[DFT (PBEsol)] ZrPtSi2 (Pmn21), -3% biaxial strain in the (001) plane: density of states within about 0.2 eV of the Fermi level = 0.323 states/eV per atom, energy relative to the unstrained cell = 26.06 meV/atom, mean in-plane stress, positive in tension = -8.620 GPa
[DFT (PBEsol)] trigonal Mo2SSe2Te (P3m1), -0.8% equibiaxial strain in (0001): theoretical band gap = 0.46 eV
[DFT (PBEsol)] rhombohedral Li2TaNbO6 (R-3), +2% [1-100] uniaxial strain, lateral dimensions fixed: mean distance to the nearest neighbour = 1.991 Å, shortest distance from Ta to its first shell of neighbours = 1.984 Å, longest distance from Ta to its first shell of neighbours = 1.996 Å
[DFT (PBE)] orthorhombic CoAgGa2 (Amm2): energy of formation = 0.03 eV/atom
[DFT (PBEsol)] monoclinic NbW6MoPt4 (Pm), -1% equibiaxial strain in (010): lattice constant a = 4.692 Å, lattice constant b = 4.512 Å, lattice constant c = 8.717 Å, density = 18.65 g/cm³, mean distance to the nearest neighbour = 2.658 Å, shortest distance from Pt to its first shell of neighbours = 2.617 Å
[DFT-LDA] face-centered cubic Pt: volume = 14.8 Å³/atom; vs experimental value: volume 15.09 Å³/atom (diffraction)
[MACE-MPA-0 (machine-learned potential)] Ti2ZrSi2 (I4/mmm) (remark: without LO-TO splitting): top optical phonon = 478 cm-1
[DFT (PBEsol)] Ti2Ta2Ru5Ni (P4mm), -3.6% uniaxial strain along [100]: net moment = 0.06 μB/atom
[r2SCAN meta-GGA] monoclinic In4Sb3I3 (P2/m): density of states at the Fermi level = 0.304 states/eV per atom
[optB88-vdW] Ag3Au (Pm-3m), on the lattice of Ag3In: theoretical band gap = 0.00 eV
[B3LYP] tetragonal Hg4S2TeSe (P-4m2), +3.6% equibiaxial strain in (110) (remark: doubtful: the step to a band edge, which was taken from another method's bands, may not hold here): theoretical smallest direct gap = 0.480 eV
[optB88-vdW] PtSTe (P3m1), at 1.5 GPa: density of states within about 0.2 eV of the Fermi level = 0.261 states/eV per atom, mean Fermi velocity = 4.671 10⁵ m/s
[Stillinger-Weber (force field)] zinc-blende HgTe: volume = 33.7 Å³/atom; vs experimental value: volume 34.01 Å³/atom (diffraction)
[PBE+D3(BJ)] In3GaPAs3 (Pmm2), -3% biaxial strain in the (001) plane: volume = 25.5 Å³/atom
[DFT (PBE)] monoclinic NbTi3O8 (C2/m), -3% equibiaxial strain in (001) (remark: doubtful): density of states within about 0.4 eV of the Fermi level = 0.326 states/eV per atom
[PET-OMat-S (machine-learned potential)] orthorhombic Sn2GeSi (Pmm2): energy of formation = 0.12 eV/atom
[DFT-LDA] InSbSeTe2, sheet, biaxial in-plane strain ε = -0.5% (remark: doubtful): electron affinity = 5.10 eV
[r2SCAN meta-GGA] gray tin (Sn) (remark: without LO-TO splitting): top optical phonon = 190 cm-1; vs experimental value: Sn (diamond cubic (alpha-Sn), Fd-3m): highest zone-centre phonon 198 cm⁻¹ (film, 300 K, Raman spectroscopy)
[r2SCAN meta-GGA] ReSeTe (P-6m2) (remark: doubtful: it includes the strain energy of another functional's geometry): energy of formation = 0.05 eV/atom
[DFT (PBE)] hexagonal LaCo2Zn (P6_3/mmc): largest spin moment on one atom = 1.020 μB
[PBEsol+U] hexagonal LuZn3PAs2 (P-6m2), -1% axial strain in the [0001] direction: theoretical smallest direct gap = 1.033 eV
[DFT (PBEsol)] orthorhombic Cd2SSe (I2_12_12_1), (001) biaxial strain, ε_∥ = +2%, ε_⊥ = 0: hole mass (harmonic mean over directions) = 0.190 m_e, energy relative to the unstrained cell = 6.620 meV/atom, mean in-plane stress, positive in tension = 2.191 GPa
[r2SCAN+rVV10] Li4ZrCO6 (C2) (remark: doubtful): hole mass (harmonic mean over directions) = 2.182 m_e
[DFT (PBEsol)] tetragonal FePtNi6 (P4/mmm), -3% equibiaxial strain in (001): lattice constant a = 3.444 Å, lattice constant c = 7.306 Å, density = 11.55 g/cm³, mean distance to the nearest neighbour = 2.436 Å, shortest distance from Ni to its first shell of neighbours = 2.436 Å, longest distance from Ni to its first shell of neighbours = 2.567 Å
[DFT (PBEsol)] monoclinic Mg2CdZnO4 (Pm), +1.6% equibiaxial strain in (001): lowest optical phonon at the zone centre (negative if imaginary) = 80.97 cm⁻¹
[mBJ] orthorhombic CdSnMg2O4 (Imm2): hole mass (harmonic mean over directions) = 0.534 m_e
[rev-vdW-DF2] trigonal WMo3Se6Te2 (P3m1), +2% axial strain in the [1-100] direction: theoretical smallest direct gap = 0.954 eV
[DFT (PBEsol)] TaNbP2 (P-6): volume = 17.6 Å³/atom
[PBE+U] orthorhombic BaFeBO4 (Cccm): energy of formation = -2.65 eV/atom
[HSE06 hybrid DFT] SnSc2Se4, sheet: theoretical smallest direct gap = 1.283 eV
[DFT (PBE)] rhombohedral Nb3N2 (R-3m): volume = 12.6 Å³/atom
[DFT (PBE)] ε-CoSi, +1% axial strain in the [001] direction: lowest optical phonon at the zone centre (negative if imaginary) = 184.3 cm⁻¹